Simulation summary

When SiO2 (quartz, P3121) is measured, the mean surface energy is 0.78 J/m² (powder). At the SevenNet-l3i5+D3(BJ) (machine-learned potential) level, the (0001) face of α-quartz silica (7.3 Å film) shows a surface energy per unit area of 2.41 J/m².

At the PET-OMAD-S (machine-learned potential) level, BiIn2 in #194 shows a formation energy per atom of 0.00 eV atom⁻¹.

Measurements on Ta2O5 (Pmmm) find a volume of 12.73 Å³/atom (diffraction). According to GGA-PBE, tantalum pentoxide (Ta2O5) in #59 has a mean atomic volume of 14.1 Å^3/atom.

According to PET-OMAD-S (machine-learned potential), 2H-WSSe in #186 (remark: doubtful: it includes the strain energy of another functional's geometry) has a formation energy per atom of -0.74 eV atom⁻¹.